At the r2SCAN meta-GGA level, Si substituting for In in InGaSb2 (space group I-42d) (1 in 8) shows a unit-cell parameter a of 6.358 angstrom, a cell length c of 12.51 angstrom, a mean dopant-site bond length (CN = 4) of 2.669 angstrom and a volumetric strain based on volume per atom of -0.792 %.
According to PET-OMAD-S (machine-learned potential), Al2 Cu2 Y1 (space group Fmmm) has a volume per atom of 17.0 Å³ per atom.
At the DFT (PBEsol) level, a Gd1 In1 Pd2(110) slab (space group Fm-3m) (slab thickness = 4.8 Å) shows a net magnetization of 1.76 μ_B/atom.
At the r2SCAN+D4+SOC level, Ag4 Al3 Ga1 Te12 Zn4 (space group P1) shows a hole eff. mass (directional harmonic avg.) of 0.228 m_0.
According to DFT (PBEsol), an Ac1 Br1 O1(101) slab (space group P4/nmm) (slab thickness = 11.1 Å) has a surface energy of 0.82 J/m^2.
At the r2SCAN meta-GGA level, Si substituting for Sn (site 5 of 5) in Sn5Ge8C (space group Cm) (1 in 15) shows a unit-cell parameter a of 7.144 angstrom, a b lattice parameter of 4.125 angstrom, a cell length c of 23.75 angstrom, a mean dopant-site bond length (CN = 4) of 2.409 angstrom and a volumetric strain based on volume per atom of -1.585 %.
When CuAsS (Pnma) is measured, the volume is 19.37 Å³/atom (diffraction). At the SevenNet-0 (machine-learned potential) level, lautite (CuAsS) shows a volume per atom of 19.8 Å³ per atom.
At the PET-MAD-S 1.6 (machine-learned potential) level, Ge2SSe3 (space group P-1) (remark: doubtful: it includes the strain energy of another functional's geometry) shows a heat of formation of -0.18 eV/atom.
According to PBEsol+D3(BJ), substitutional In on the Sn site (site 1 of 4) in ordered SnS0.5Se1.5 (space group P3m1) (1 in every 12 substituted) has a theoretical electronic gap between occupied and empty levels of 0.000 eV.
At the AM05 level, substitutional Zr on the Nb site in Nb4 O5 (space group P4_2/nmc) (1 in every 16 substituted) shows an electronic DOS in a window of about ±0.4 eV centered on the Fermi energy of 0.325 states/eV per atom.
According to DFT (PBEsol), a Te1 Zr2(100) slab (space group C2/m) (slab thickness = 7.6 Å) has an electronic DOS in a window of about ±0.2 eV centered on the Fermi energy of 1.161 states/eV per atom.
At the r2SCAN+rVV10 level, a Ni3 V2(110) slab (space group Cmcm) (slab thickness = 8.3 Å) shows an electron work function of 4.02 eV.
According to MACE-MPA-0 (machine-learned potential), Ir1 Ni5 (space group P-62m) has an incompressibility of 224 GPa.
According to DFT (PBEsol), a HT-TiPtGe(010) slab (space group Pnma) (slab thickness = 7.7 Å) has a surface energy of 2.18 J/m^2.
According to r2SCAN meta-GGA, Ba1 Ge4 Sb4 Sr1 (space group P2/m) has a G_H of 22.04 GPa, an aggregate Young's modulus Y (VRH) of 55.60 GPa, an alloy formation enthalpy from the R-3m parent compounds SrGe2Sb2 and BaGe2Sb2 of 0.670 meV per atom, a Hill-averaged Poisson ratio of 0.261, a polycrystalline longitudinal sound velocity of 3.482 km s⁻¹ and a v_t (polycrystal) of 1.979 km s⁻¹.
At the BEEF-vdW level, a 2D form of Te3 V2 (space group C2/m) (2-layer) shows an electronic DOS in a window of about ±0.2 eV centered on the Fermi energy of 0.616 states/eV per atom.
At the GAM level, substitutional B on the N site (next to 6 Hf) in Hf4 N6 Ti1 Zr1 (space group P-1) (1 in every 12 substituted) shows an electronic DOS in a window of about ±0.4 eV centered on the Fermi energy of 0.339 states/eV per atom.
According to DFT (PBEsol), a neutral Au vacancy (next to 5 Au and 7 Cu) in Au5Cu7 (space group C2/m) (36-atom cell) has an electronic DOS in a window of about ±0.4 eV centered on the Fermi energy of 0.307 states/eV per atom.
According to HSE06 hybrid DFT, a scheelite ErVO4(001) slab (slab thickness = 8.3 Å) has an ionization potential of 8.36 eV.
At the DFT (PBEsol) level, a Fe1 Ga2 Ir3(101) slab (space group P4/mmm) (slab thickness = 8.5 Å) shows a net magnetization of 0.63 μ_B/atom.
At the r2SCAN meta-GGA level, a Co1 Fe1 Pd2(100) slab (space group I4/mmm) (slab thickness = 5.6 Å) shows a net magnetization of 1.51 μ_B/atom.
At the DFT-LDA level, neutral antisite Al on the Ni sublattice (next to 6 Al and 4 Ni) in Al7 Ca1 Ni5 (space group Imm2) (26-site supercell) shows an electronic DOS in a window of about ±0.4 eV centered on the Fermi energy of 0.409 states/eV per atom.
At the HISS level, an Al1 Fe2 Pt3(010) slab (space group Cmmm) (slab thickness = 5.8 Å) shows an electron work function of 4.75 eV.
According to r2SCAN meta-GGA, Ag3 Al10 Au9 Cd2 Sr6 (space group P1) (mid pair) has a shortest Cd···Cd pair distance d_min of 4.488 angstrom.
According to r2SCAN meta-GGA, the (100) surface of LaCoSb2 (space group P4/nmm) (4.3 Å film) has a surface energy of 0.79 J/m^2.
According to PET-OMat-S (machine-learned potential), Hf1 Pt1 Ru1 Si2 (space group I-4m2) (remark: without LO-TO splitting) has a highest Γ-point phonon frequency of 558 cm^-1.
According to HISS, a 2D form of S1 Se1 W1 (space group Pm) (1L) has an average electron effective mass of 0.30 m_0.
At the r2SCAN meta-GGA level, substitutional Au on the Ag site in Ag1 In3 Ni2 (space group Cmmm) (1 in every 6 substituted) shows a unit-cell parameter a of 5.585 angstrom, a b lattice parameter of 9.120 angstrom, a cell length c of 4.411 angstrom, a mean dopant-site bond length (CN = 10) of 2.770 angstrom and a volumetric strain based on volume per atom of -0.036 %.
According to BEEF-vdW, an Ag1 Pt5(100) slab (space group Cmmm) (slab thickness = 7.9 Å) has an electronic DOS in a window of about ±0.2 eV centered on the Fermi energy of 1.363 states/eV per atom.
According to HSE06 hybrid DFT, Bi2 La2 Mg2 O1 (space group I4/mmm) has a theoretical VBM–CBM gap of 0.00 eV.
According to r2SCAN+rVV10, an As2 Ba1 Ni1 Ti1(100) slab (space group I-4m2) (slab thickness = 8.0 Å) (remark: doubtful: it includes the strain energy of another functional's geometry) has a surface energy of 1.24 J/m^2.
At the evGW0@r2SCAN level, substitutional Al on the Ga site in Cd1 Ga1 Sb1 Te1 (space group R3m) (1 in every 7 substituted) shows a theoretical max. energy gap near E_F of 0.749 eV and a theoretical electronic gap between occupied and empty levels of 0.749 eV.